DFT results

At the PBE+D3 level, full-Heusler Fe2MnSi (remark: in its own antiferromagnetic order) shows a magnetization M of 0.0 μB per atom. When Fe2MnSi (Fm-3m) is measured, the saturation moment per atom is 0.625 μB (isothermal magnetization at 100 K).

At the PBEsol level, D022 VAl3 (space group I4/mmm) shows a magnetization M of 0.0 μB per atom.

According to HSE06, La3Si2 (space group P4/mbm) has a magnetization M of 0.2 μB per atom.

At the HSE06 level, magnesiochromite (MgCr2O4) (remark: in its own antiferromagnetic order) shows a magnetization M of 0.0 μB per atom.

According to PBE0, K2NiF4-type Sr2RuO4 (remark: in its own antiferromagnetic order) has a magnetization M of 0.0 μB per atom.

According to r²SCAN, A15 Nb3Sn has a magnetization M of 0.1 μB per atom.

According to BEEF-vdW, tetragonal GdAg2 (space group I4/mmm, no. 139) (remark: in its own antiferromagnetic order) has a magnetization M of 0.0 μB per atom.

At the MS2 level, Zr2Ga (space group I4/mcm) shows a magnetization M of 0.0 μB per atom.

According to rVV10, LaIr3 (space group R-3m) has a magnetization M of 0.0 μB per atom.

According to HSEsol, BiCu3O2(SeO3)2Cl (space group Pmmn) has a magnetization M of 0.2 μB per atom.

According to LAK, hcp Tb (space group P63/mmc) (remark: 4f moments left out) has a magnetization M of 0.7 μB per atom. When it is measured, the saturation moment per atom is 9.34 μB (hcp, 0 K).

At the rev-vdW-DF2 level, hexagonal NbMn2 (space group P63/mmc, no. 194) (remark: in its own antiferromagnetic order) shows a magnetization M of 0.0 μB per atom.